Simulation summary

Ag1 Br1 Sr1 Te1 (P4/nmm) was studied in hybrid DFT (HSE06), where its calculated electronic band gap equals 1.9 eV.

Within HSEsol, a two-dimensional structure of S1 Se1 Sn1 (P2/m) (2 layers) is found to have a calculated electronic band gap of 1.6 eV. In the lab, S1 Se1 Sn1 (alloy, P-3m1) shows a band gap of 1.59 eV (nanostructure, diffuse reflectance).

A V_K⁰ center (18-fold site) in As2 Au3 K3 (R-3m) (32-atom cell) was studied in DFT (LDA), where its calculated largest gap near E_F equals 0.997 eV and its calculated E_LUMO − E_HOMO equals 0.000 eV.

A two-dimensional structure of Ag2 Cd1 P2 S6 (C2/c) (1 layer) was studied in HLE17, where its E_vac − E_CBM equals 4.9 eV.

Fe1 In1 Sc2 (P4/mmm) was studied in DFT-PBEsol, where its D(E) averaged from about 0.2 eV below to about 0.2 eV above E_F equals 0.407 states/eV per atom and its average band velocity magnitude at E_F equals 4.341 10⁵ m/s.

the (10-10) Ca6 O1 Sn2 surface (P-3m1) (11.9 Å film) was studied in DFT (r2SCAN), where its average nearest-neighbor distance equals 2.619 Å, its film thickness t from the outermost nuclear positions equals 10.01 Å and its minimum nearest-neighbour distance equals 2.335 Å.

A neutral Pd vacancy (site 2 of 4) in Pd8AgZn2 (C2/m) (33-atom cell, from the pure elements) was studied in SOGGA (remark: doubtful: it includes the strain energy of another functional's geometry), where its defect formation enthalpy ΔH_f equals 1.6 eV.

Within rSCAN, a neutral Ga vacancy (site 3 of 3) in Ga3Al5P8 (R3m) (48-atom cell) (remark: doubtful: the moment doesn't fit the electron count, so bands are partly filled on this k-mesh) is found to have a net μ_spin per cell of 0.750 μB and a maximum local spin moment of 0.303 μB.

The (0001) surface of Au2Zn3 (P-3m1) (10.6 Å film) was studied in r²SCAN+D3(BJ) (remark: doubtful), where its electron work function equals 4.4 eV.

Within DFT (r2SCAN), N1 Ti3 (R-3c) is found to have a D(E) averaged from about 0.2 eV below to about 0.2 eV above E_F of 0.723 states/eV per atom.

Within DFT-PBEsol, the (11-20) ordered Ba0.5Ca0.5Ni2Ge surface (P-6m2) (6.1 Å film) is found to have a calculated electronic band gap of 0.0 eV.

Within SevenNet-l3i5 (machine-learned potential), ScAl2Si2 (P-3m1) is found to have a formation enthalpy of -0.3 eV per atom.

A K_Ba center in Ba1 Se2 Te1 (P4mm) (1 in 8) was studied in HSEsol, where its D(E) averaged from about 0.4 eV below to about 0.4 eV above E_F equals 0.192 states/eV per atom.

the (001) Sb2 Ti8 Zn1 surface (C2/m) (19.1 Å film) was studied in hybrid DFT (HSE06), where its electron work function equals 3.8 eV.

Within DFT (LDA), the (001) surface of HfNbSn (I4/mmm) (22.7 Å film) (remark: doubtful: it includes the strain energy of another functional's geometry) is found to have a surface energy σ of 1.3 J/m².

NiSb7Te6 (C2/m) (close pair) was studied in hybrid DFT (HSE06) (remark: doubtful: it includes the strain energy of another functional's geometry), where its pair interaction energy (negative = attractive) equals -0.972 eV.